First-principles data

With r²SCAN, we obtain for Ba3SeO6 (space group R-3) an atomic volume of 15.8 Å³/atom. With rVV10, we obtain for Au1 C2 N3 (space group Cmcm, no. 63) (-1.2% biaxial strain parallel to (001)) an atomic volume of 13.9 Å³/atom. Calculations on alpha-SnS with r²SCAN yield an atomic volume of 25.6 Å³/atom. Experiment gives it a volume of 24.54 Å³/atom (diffraction). Calculations on ordered Nb0.5Ta0.5Mo2 (space group Cmmm, no. 65) with PET-MAD-S 1.6 (machine-learned potential) yield an atomic volume of 16.4 Å³/atom. With vdW-DF, we obtain for Ca2Na2SeTeF2 (space group P4mm) an atomic volume of 22.5 Å³/atom. Calculations on LiIn2PS2 (space group I-4m2) with GGA-PBEsol yield an atomic volume of 23.3 Å³/atom. Calculations on Al1 Cu1 Pd1 Rh1 (space group F-43m, no. 216) (at p = 12 GPa) with optB88-vdW yield an atomic volume of 12.9 Å³/atom. Calculations on In4SeS3 (space group Cm) (-0.5% biaxial strain in the (100) plane) with DFT-LDA yield an atomic volume of 25.9 Å³/atom. Calculations on Cs2BaMnBr6 (space group P-3m1) with r²SCAN yield an atomic volume of 41.8 Å³/atom. Calculations on Ru1 Ta5 (space group Cmmm, no. 65) (uniaxial strain ε = +4.5% along [100]) with HISS yield an atomic volume of 17.4 Å³/atom. With r²SCAN, we obtain for Al1 N4 Sc2 Y1 (space group R3m, no. 160) an atomic volume of 11.4 Å³/atom. With r²SCAN, we obtain for Co2 Ge1 (space group Fm-3m, no. 225) (remark: doubtful) an atomic volume of 13.0 Å³/atom. With r²SCAN, we obtain for Al2B3N5 (space group I-4m2) (+1% biaxial strain in the (100) plane) an atomic volume of 7.7 Å³/atom. Calculations on Ba1 Cd1 Ni2 (space group R-3m, no. 166) with r2SCAN+rVV10 yield an atomic volume of 22.5 Å³/atom. With GGA-PBEsol, we obtain for Co1 Ge1 Ir1 Ti1 (space group I-4m2, no. 119) an atomic volume of 13.1 Å³/atom. Calculations on Hf2N (space group P-3m1) with HSE yield an atomic volume of 15.6 Å³/atom. With GGA-PBEsol, we obtain for rock-salt BaTe (space group Fm-3m, no. 225) (at p = 0.5 GPa) an atomic volume of 41.4 Å³/atom. Experiment gives BaTe (Fm-3m) at ambient pressure a volume of 42.62 Å³/atom (diffraction). With GGA-PBEsol, we obtain for Al2 Co3 V1 (space group P4/mmm, no. 123) (uniaxial strain ε = -1.2% along [001]) an atomic volume of 11.4 Å³/atom. Calculations on As1 C1 Mo1 Ti1 (space group P-6m2, no. 187) with GGA-PBEsol yield an atomic volume of 12.9 Å³/atom. With HSE12s, we obtain for Nb3 Ta2 W1 (space group Cm, no. 8) an atomic volume of 17.6 Å³/atom. With r²SCAN, we obtain for La2 O2 Pt1 (space group I4/mmm, no. 139) an atomic volume of 20.0 Å³/atom. With GGA-PBEsol, we obtain for H1 Na1 Se1 (space group P21/m, no. 11) an atomic volume of 18.8 Å³/atom. With MACE-MPA-0 (machine-learned potential), we obtain for Cr1 Fe1 Nb2 (space group Fm-3m, no. 225) an atomic volume of 14.6 Å³/atom. Calculations on ordered Ba2Si0.5Ge0.5O2Se2 (space group Pm, no. 6) with GGA-PBEsol yield an atomic volume of 22.7 Å³/atom. Calculations on rock-salt CaTe (-1.2% biaxial strain parallel to (001)) with PET-OMat-S (machine-learned potential) yield an atomic volume of 32.1 Å³/atom. In the lab, unstrained CaTe (Fm-3m) shows a volume of 31.93 Å³/atom (diffraction). With PET-OMat-S (machine-learned potential), we obtain for WAs2 (space group C2/m) an atomic volume of 17.4 Å³/atom. Calculations on B6 Sc2 Ti1 (space group P6/mmm, no. 191) with DFT-LDA yield an atomic volume of 9.1 Å³/atom. With HSE, we obtain for Ti6Ga2C (space group P4/mmm) (+2% uniaxial strain along [001]) an atomic volume of 15.2 Å³/atom. With rVV10, we obtain for Hf3Te2 (space group I4/mmm) (+4.5% uniaxial strain along [100]) an atomic volume of 26.0 Å³/atom. With HSE, we obtain for Hf1 Si6 W2 (space group C222, no. 21) an atomic volume of 14.1 Å³/atom. With MACE-MPA-0 (machine-learned potential), we obtain for Ag2 Ba1 Pt3 (space group P6/mmm, no. 191) an atomic volume of 20.8 Å³/atom. With GGA-PBEsol, we obtain for α-quartz GeO2 (space group P3121) (+1.6% uniaxial strain along [1-100]) an atomic volume of 13.7 Å³/atom. Measurements on unstrained GeO2 (P3221) find a volume of 13.53 Å³/atom (diffraction).